Computed values

compound; space group; case; method; remark; result; expt.
α-Ta2C; P-3m1; -4.5% biaxial strain in the (10-10) plane; SCAN; -; density of states within about 0.2 eV of the Fermi level 0.209 states/eV per atom; -
FeSi-type ZrSb; -; -; PET-OMat-S (machine-learned potential); -; "longitudinal speed of sound in a polycrystal 4.670 km/s; transverse speed of sound in a polycrystal 2.550 km/s; elastic Debye temperature 298.0 K"; -
1T-VTe2; P-3m1; +1% uniaxial strain along [0001]; r2SCAN+rVV10; -; net moment 0.4 μB/atom; -
Cd1 Pb6 Se8 Sn1; P2/m; -; HSE06 hybrid DFT; -; calculated band gap 0.5 eV; -
Fe2 Ni1 Pd1 Sn4 Ta4; I4̄; -; MACE-MPA-0 (machine-learned potential); -; energy of formation -0.1 eV/atom; -
SiGe5N8; Pm; +5.4% shear strain between [001] and [010]; GW (G0W0@r2SCAN); -; calculated smallest direct gap 4.589 eV; -
CuFeO2; C2/m; -; DFT (PBEsol); -; volume 11 Å³/atom; CuFeO2 (R-3m): volume = 11.41 Å³/atom (diffraction)
TaNbNi4; P-3m1; -; DFT (PBEsol); -; volume 12 Å³/atom; -
CsCl-type BaS; -; at 6 gigapascals; DFT (PBEsol); doubtful; hole mass (harmonic mean over directions) 0.375 m_e; -
Hf2 Mg1 Pt4 Zn1; R3̄m; uniaxial strain ε = +2.4% along [0001]; rev-vdW-DF2; -; density of states within about 0.2 eV of the Fermi level 0.501 states/eV per atom; -
HgZn3Se2Te2; Pmm2; -; DFT (PBEsol); -; calculated smallest direct gap 0.261 eV; -
As3 In1 Ti4; P6₃/mmc; (112̄0) in-plane biaxial strain of +1%; r2SCAN meta-GGA; -; volume 19 Å³/atom; -
C1 O1 S1; R3m; at 1 gigapascals; QSGW; -; calculated band gap 9.0 eV; -
Y3Tl; Pm-3m; -; PET-OMat-S (machine-learned potential); -; "shear modulus (Hill average) 23.84 GPa; Young's modulus (Hill average) 61.02 GPa; elastic constant C11 74.25 GPa; elastic constant C12 32.06 GPa; elastic constant C44 25.87 GPa; Poisson's ratio (Hill average) 0.280"; -
Ga1 Mn1 Mo4 Se8; F4̄3m; -3% equibiaxial strain in (111), other strain components zero; CHGNet 0.3.0 (machine-learned potential); -; "energy relative to the unstrained cell 35.08 meV/atom; mean in-plane stress, positive in tension -9.290 GPa"; -
Ti2Nb2MoNi; P4mm; +1.5% biaxial strain in the (110) plane; HISS; -; density of states within about 0.2 eV of the Fermi level 0.727 states/eV per atom; -
Hg3 Se4 Te2 Zn3; P3m1; uniaxial [0001] strain of -4.5%, laterally clamped; HSE06 hybrid DFT; -; calculated band gap 0.7 eV; -
In2B2Al3P7; R3m; on the lattice of In2B2Al3As7; HSE06 hybrid DFT; -; calculated band gap 0.7 eV; -
Co3 Fe7 Ni3 Pd1; P4mm; +1.8% [001]/[100] shear strain; DFT (PBEsol); -; "mean distance to the nearest neighbour 2.444 Å; shortest distance from Pd to its first shell of neighbours 2.582 Å; longest distance from Pd to its first shell of neighbours 2.673 Å"; -
Ir1 Pb2 U1; Immm; -; r2SCAN meta-GGA; doubtful: it relaxed to a cell whose proportions differ from the given one's by over 8%; net moment 0.7 μB/atom; -
C18H8N4O2; P21/c; at 2 GPa; HSE06+D3(BJ); -; lowest optical phonon at the zone centre (negative if imaginary) 35.02 cm⁻¹; -
Al2 C3 V5; R3̄m; -; r2SCAN+D3(BJ)-ATM; -; density of states within about 0.2 eV of the Fermi level 0.500 states/eV per atom; -
B3N2P; Fmm2; -; r2SCAN+D3(BJ); -; volume 12 Å³/atom; -
Li1 Nb1 Pt2; P4/mmm; -; DFT (PBEsol); -; "lattice constant a 2.857 Å; density 14.37 g/cm³; mean distance to the nearest neighbour 2.613 Å"; -
In7 Te1; Fm3̄m; uniaxial [111] strain of +1.6%, laterally clamped; DFT-LDA; -; calculated band gap 0.0 eV; -
C4 Nb1 Sc1 Zr2; P1̄; -; DFT (PBEsol); -; "density of states within about 0.4 eV of the Fermi level 0.173 states/eV per atom; highest zone-centre vibration of the computed cell 705.4 cm⁻¹; energy relative to the P2/m order -3.014 meV/atom"; -
NiAs-type BaO; P6₃/mmc; (112̄0) in-plane biaxial strain of -0.8%; HSE06 hybrid DFT; -; "calculated smallest direct gap 3.852 eV; median energy of the optical transitions 9.591 eV; energy relative to the unstrained cell 1.230 meV/atom; mean in-plane stress, positive in tension -1.103 GPa"; unstrained BaO (NaCl type, Fm-3m): smallest direct gap = 3.98 eV (single crystal, 2 K, direct gap at X point)
Cr2 S4 Zr1; C2/m; ISPIN = 1; r2SCAN meta-GGA; -; calculated band gap 0.0 eV; -
Nb3 Pt1; Pm3̄n; with the lattice vectors of Hf₃Pt; optPBE-vdW; -; calculated band gap 0.0 eV; unstrained Nb3 Pt1 (A15, Pm-3n): band gap = 0 eV (a metal, no gap)
Co1 Fe1 Ir2; Pmmn; (001) in-plane biaxial strain of +1%; r2SCAN meta-GGA; -; calculated band gap 0.0 eV; -
Hg2 Mg1 Te4 Zn1; I4̄; -; DFT (PBEsol); -; "shear modulus (Hill average) 15.24 GPa; Young's modulus (Hill average) 40.79 GPa; elastic constant C11 53.79 GPa; elastic constant C12 35.75 GPa; elastic constant C13 36.07 GPa"; -
W2Sn3SSe9; P3m1; -; rev-vdW-DF2; -; volume 24 Å³/atom; -